r2SCAN run on LiHBrCl [Pmn21] finished: calculated band gap = 5.7 eV
r²SCAN+rVV10 run on HgIn2S2 [P-6m2] finished: formation energy = -0.5 eV per atom
r2SCAN run on RuPdBe2 [Fm-3m] finished: formation energy = -0.4 eV per atom
r2SCAN run on Ba4Mg3Ge20 [Pm-3n] finished: net magnetic moment = 0.0 μB per atom
r2SCAN run on CsSb3O4Br2 [Amm2] finished: formation energy = -1.4 eV per atom
r2SCAN run on ThNi5 [P6/mmm] finished: volume = 14 Å³ per atom [expt.: volume = 14.02 Å³/atom (diffraction)]
r2SCAN run on DySbOS2 [Pmn21] (remark: 4f moments left out) finished: net magnetic moment = 0.0 μB per atom
r2SCAN run on LiYPd2As2 [P-3m1] finished: phonon-limited resistivity at 300 K along the best direction in r2SCAN = 29.59 μΩ cm
r2SCAN run on LiAgSr2O4 [P4/mmm] finished: volume = 14 Å³ per atom
r²SCAN+rVV10 run on Li2PtH4 [I4/mmm] finished: change of the mean refractive index with pressure = 33.68 10⁻³ per GPa, largest stress-optic coefficient = 29.7 per TPa, largest acousto-optic figure of merit for longitudinal sound = 104.13 10⁻¹⁵ s³/kg, largest Brillouin figure n⁷p²/ρv = 2248.7 10⁻⁹ m² s/kg
r²SCAN+rVV10 run on IrGeP [Pmn21] (remark: without LO-TO splitting) finished: highest zone-center phonon frequency = 462 cm⁻¹
r²SCAN+rVV10 run on Al2O3 [P-3m1] finished: net magnetic moment = 0.0 μB per atom
r²SCAN+rVV10 run on LaPdSnH2 [P63/mmc] finished: formation energy = -0.7 eV per atom
an independent-particle absorption spectrum (PBE, shifted to HSE06's gap) run on KLi2As [Fm-3m], gap: HSE06, wavelength: 589, thickness: 500 finished: calculated height of the onset of absorption above the band gap = 0.02 eV, spread of the onset of absorption between polarisations = 0.00 eV, absorption coefficient at 589 nm = 0.00 per μm, limiting solar efficiency of a film 500 nm thick = 16.7 %
r²SCAN+rVV10 run on CsCu3Te3 [Pm-3n] finished: density = 6.15 g/cm³, cohesive energy = 3.35 eV/atom, states at Fermi level = 0.582 per eV per atom
r2SCAN run on KSnF3 [Imm2] finished: density = 3.78 g/cm³, energy above competing phases = 87 meV/atom, cohesive energy = 3.97 eV/atom
r²SCAN+rVV10 run on ordered BiI0.75Br0.25 [Cm] finished: volume = 39 Å³ per atom
r2SCAN run on Sc3Ga5O12 [P21] finished: hole mass in the heaviest direction = 26.5 mₑ, holes' distance to the next band at their edge = 0.05 eV, electrons' least distance to the next band, among the states near their edge = 1.18 eV, holes' least distance to the next band, among the states near their edge = 0.00 eV, distance from the electrons' edge to the other spin's = 0.00 eV, distance from the holes' edge to the other spin's = 0.00 eV
r²SCAN+rVV10 run on YCuS2 [P21/c] finished: static dielectric constant = 17
r2SCAN run on K2SO3 [P-3m1] finished: volume = 18 Å³ per atom
r²SCAN+rVV10 run on GeIr2Se2S [P21] finished: density = 10.49 g/cm³, energy above competing phases = -15 meV/atom, cohesive energy = 5.13 eV/atom
r²SCAN+U run on perovskite InCrO3 finished: density = 6.78 g/cm³, energy above competing phases = 39 meV/atom
r2SCAN run on anatase (TiO2) finished: net magnetic moment = 0.0 μB per atom
HSE06 run on NbTe4Br [C2/c] finished: calculated band gap = 0.7 eV
r2SCAN run on Lu2NiBeB8 [Amm2] finished: volume = 9 Å³ per atom
r2SCAN run on Th3ScPb3Bi [R3m] finished: formation energy = -0.6 eV per atom
HSE06 run on Sr3Mn4Hg2P6 [C2/m] finished: calculated least direct gap = 1.27 eV, calculated band gap with spin-orbit coupling = 0.96 eV
r2SCAN run on alpha-Ti2Be17 finished: formation energy = -0.2 eV per atom
r2SCAN run on RaCaRh2H6 [Fm-3m] finished: resistivity at 300 K = 20 μΩ cm
HSE06 with spin-orbit coupling run on CdAs2 [I4122] finished: calculated band gap = 0.9 eV [expt.: band gap = 1.0 eV (298 K)]
r²SCAN with spin-orbit coupling run on Sr2Ga3SnH3 [P3m1] finished: band gap with spin-orbit coupling in r2SCAN = 0.07 eV
r2SCAN run on Sc2TcOs [Fm-3m] finished: net magnetic moment = 0.0 μB per atom